| Compound | Symmetry | Case | Functional | Remark | Result | expt. |
|---|---|---|---|---|---|---|
| SnNiAu2 | R3m | - | DFT (PBEsol) | - | minimum optical phonon frequency ω_min at the Γ point (imaginary modes negative) 90.71 1/cm | - |
| C6H4BrN3 | Fdd2 | - | r²SCAN+D3(BJ) | doubtful | electron band mass 1.45 m₀ | - |
| Ta2O5 | C2/m | +2.4% uniaxial strain along [001], other dimensions held | HSE06 hybrid DFT | doubtful | hole effective mass (harmonic mean over directions) 1.278 m₀ | - |
| CoV4Se8 | C2/m | constrained to the Ti4CoSe8 lattice | r2SCAN meta-GGA | - | net spin moment 0.54 μ_B/atom | - |
| Mn3Fe2Ni | I4/mmm | - | DFT (PBEsol) | - | net spin moment 1.77 μ_B/atom | - |
| C8H12S4 | P-1 | at 0.5 GPa | HSE06+D3 | - | theoretical electronic band gap 2.71 eV | - |
| Ni2Al | I4/mmm | - | HSE06 hybrid DFT | - | bulk modulus K 180 GPa | - |
| 21R-SiC | - | -3% axial strain in the [1-100] direction | DFT (PBEsol) | - | strain energy 13.85 meV atom⁻¹; applied uniaxial stress (σ > 0 for tension) -14.24 GPa | - |
| AlV2C | R3m | - | RPA@r²SCAN | - | ΔHf -0.52 eV per atom | AlV2C (P63/mmc): formation enthalpy -188 kJ/mol (give or take 0.037, at 298 K, from a reaction's equilibrium temperature) |
| U2NBiTe2 | P-4m2 | - | DFT (PBEsol) | - | net spin moment 0.80 μ_B/atom | - |
| C6H4Br2S | P21/c | - | rVV10 | - | hole effective mass (harmonic mean over directions) 2.138 m₀ | - |
| La3Al4Ge2 | C2/m | - | r2SCAN meta-GGA | - | a 11.68 Å; lattice parameter b 4.334 Å; unit-cell parameter c 8.749 Å; mass per unit volume 5.088 g cm⁻³; mean nearest-neighbor separation 2.771 Å; lattice parameter β (conventional cell) 99.24 deg | - |
| Ga2Sr3Se6 | I4/mmm | - | MACE-MPA-0 (machine-learned potential) | - | volume 27.9 A^3/atom | - |
| BiIn2NiPd | P3m1 | - | r2SCAN meta-GGA | - | DOS near EF (about ±0.2 eV) 0.487 states/eV per atom | - |
| Au6In5Bi | R32 | +4.5% uniaxial strain along [1-100] | DFT (PBEsol) | doubtful | strain energy 6.046 meV atom⁻¹ | - |
| AuOsSc2 | P4/mmm | - | DFT (PBEsol) | - | bulk modulus K 140 GPa | - |
| Ba2CuFeO3S | P4/nmm | -1.2% biaxial strain in the (100) plane | HSE06 hybrid DFT | - | maximum site-projected spin moment 4.137 μ_B | - |
| C5H7N11O6 | P-1 | at 1 gigapascals | HSE06+D3(BJ) | doubtful: the cell isn't fully relaxed | volume 9.5 A^3/atom | C5H7N11O6 (P-1) at ambient pressure: volume 9.97 Å³/atom (150 K, diffraction) |
| Al3Cu2Rh | P-3m1 | - | HSE06 hybrid DFT | - | ΔHf -0.62 eV per atom | - |
| Na2ZrSeO6 | R-3 | +2% biaxial strain in the (0001) plane, other dimensions held | DFT-LDA | - | theoretical electronic band gap 1.67 eV | - |
| ordered Cd0.25Hg0.75Te | I-42m | biaxial ε∥ = -2%, (100) plane | DFT (PBEsol) | - | strain energy 3.374 meV atom⁻¹; ⟨σ∥⟩ (tension positive) -0.808 GPa | - |
| ordered Mg0.4Zn0.6Te | Imm2 | - | GW (G₀W₀@r²SCAN) | - | theoretical electronic band gap 2.88 eV | - |
| hexagonal VSi2 | - | +2% axial strain in the [0001] direction | DFT-LDA | - | DOS near EF (about ±0.2 eV) 0.621 states/eV per atom | - |
| TaRhNi2 | P4/mmm | - | HSE06 hybrid DFT | - | minimum optical phonon frequency ω_min at the Γ point (imaginary modes negative) 110.7 1/cm | - |
| AuCuAg12 | Cmmm | +0.5% axial strain in the [100] direction | r2SCAN meta-GGA | - | distance from gold to the furthest atom in its first coordination sphere 2.885 Å | - |
| ordered ZnS0.5Se0.25Te0.25 | P4/mmm | - | r2SCAN meta-GGA | - | DOS near EF (about ±0.2 eV) 0.170 states/eV per atom | - |
| CrTi2HfC2N2 | Cm | Cm order with 29% unlike pairs | r2SCAN meta-GGA | - | net spin moment 0.30 μ_B/atom | - |
| RhAuCd2In2 | P4/mmm | - | DFT (PBEsol) | - | theoretical electronic band gap 0.00 eV | - |
| Al2CdO4 | P-42m | - | HSE06 hybrid DFT | - | volume 13.2 A^3/atom | - |
| TaSi5CGe5 | P3m1 | - | r2SCAN meta-GGA | - | volume 19.9 A^3/atom | - |
| W3VO8 | Immm | - | HSE06 hybrid DFT | - | maximum site-projected spin moment 1.803 μ_B | - |
| Sr2GeO2Te2 | C2/m | at 3 GPa | HSE06 hybrid DFT | - | theoretical smallest valence-to-conduction band gap at the same k-point 1.516 eV | - |